Within DFT-PBEsol, ZrAl [Pnma] is found to have a mean atomic volume of 19.0 Å3/atom. Within DFT-HSE06, Ni2AuPb [P4/mmm] is found to have a mean atomic volume of 15.2 Å3/atom. Within vdW-DF3-opt2, Zn₃SeC₃ [P6̄m2] is found to have a mean atomic volume of 13.0 Å3/atom. Cd₃Ag [Cmmm] was studied in HSE12s, where its mean atomic volume equals 20.6 Å3/atom. In4GaP4Sb [Imm2] (at 4.5 GPa) was studied in DFT-r2SCAN, where its mean atomic volume equals 24.7 Å3/atom. Zr₄GaSnN₂ [P6̄m2] was studied in DFT-r2SCAN, where its mean atomic volume equals 16.7 Å3/atom. ordered Hf₁.₅Zr₀.₅Pd₃Ag [I4mm] was studied in SevenNet-0 (machine-learned potential), where its mean atomic volume equals 17.7 Å3/atom. In the lab, TiRh3 (Pm-3m) shows a volume of 13.96 Å³/atom (diffraction). Within HSE03, TiRh₃ [Pm3̄m] is found to have a mean atomic volume of 13.8 Å3/atom. SrH₂PbO₂BrCl [Cm] was studied in DFT-HSE06, where its mean atomic volume equals 19.2 Å3/atom. L11 CuNi [R3̄m] was studied in TM, where its mean atomic volume equals 10.7 Å3/atom. Within DFT-PBEsol, Ba2CdSbO6 [Fm-3m] is found to have a mean atomic volume of 14.6 Å3/atom. Within DFT-r2SCAN, KBiTi2O6 [Pmm2] is found to have a mean atomic volume of 13.1 Å3/atom.